Simulation summary

crystal & symmetry & case & functional & remark & result & experimental value \\
\hline
rhombohedral LuNaAs$_2$O$_6$ & R3 & - & r²SCAN & without LO-TO splitting & highest zone-center phonon 793 cm-1 & - \\
hexagonal CuHfP & P$\bar{6}$m2 & - & GGA-PBEsol & - & formation energy -0.82 eV/atom & - \\
trigonal Sn$_2$S$_3$Te & P$\bar{3}$m1 & - & MACE-MPA-0+D3(BJ) (machine-learned potential) & - & formation energy -0.41 eV/atom & - \\
rhombohedral SnCdK$_2$Cl$_6$ & R$\bar{3}$ & - & HSE & - & highest zone-centre vibration of the computed cell 252.6 cm⁻¹ & - \\
cubic In$_3$BN$_4$ & P$\bar{4}$3m & - & MACE-MPA-0 (machine-learned potential) & - & formation energy -0.01 eV/atom & - \\
CsRb3K2As2 & P3m1 & at 3 GPa & r²SCAN & - & lattice constant a 5.600 Å; lattice constant c 10.44 Å; density 3.615 g/cm³; mean distance to the nearest neighbour 3.343 Å; shortest distance from As to its first shell of neighbours 3.233 Å; longest distance from As to its first shell of neighbours 3.692 Å & - \\
hexagonal InPd$_2$Sr & P6$_3$/mmc & +1% uniaxial strain along [11-20] & r²SCAN & without LO-TO splitting & highest zone-center phonon 184 cm-1 & - \\
Cu2CdGeSeTe3 & Cm & - & HSE03+SOC & - & calculated smallest direct gap 0.371 eV & - \\
tetragonal Li$_5$PTe & P4/mmm & - & MS0 & - & electron effective mass 0.42 m_e & - \\
monoclinic Ga$_2$In$_2$STe$_3$ & Pm & - & HSE06+D3(BJ) & doubtful & electron effective mass 0.18 m_e & - \\
Cd6HfO8 & Fm-3m & - & r²SCAN & - & calculated band gap 0.74 eV & - \\
orthorhombic CsBrF$_2$ & Pnnm & +0.5% biaxial strain in the (010) plane & GGA-PBEsol & - & lowest optical phonon at the zone centre (negative if imaginary) 25.40 cm⁻¹; mean electronic relative permittivity 2.372; long-wavelength refractive index (mean over directions) 1.540 & - \\
orthorhombic GaHf$_3$N$_2$ & Immm & - & HSE & - & lowest optical phonon at the zone centre (negative if imaginary) -48.41 cm⁻¹ & - \\
MoRuNi2 & I-4m2 & - & GGA-PBEsol & - & lowest optical phonon at the zone centre (negative if imaginary) 159.2 cm⁻¹; resistivity from phonons at 300 K (in the basal plane) 24.84 μΩ cm; resistivity from phonons at 300 K (along c) 21.80 μΩ cm; electron-phonon coupling constant λ 0.402; electrons' mean free path at 300 K 4.776 nm & - \\
tetragonal ZnBaGe & P4/nmm & - & HSE12+SOC & - & volume 26.6 Å³/atom & ZnBaGe (P63/mmc): volume 27.68 Å³/atom (diffraction) \\
orthorhombic Al$_2$BiLaO$_6$ & Imm2 & - & GGA-PBEsol & without LO-TO splitting & highest zone-center phonon 730 cm-1 & - \\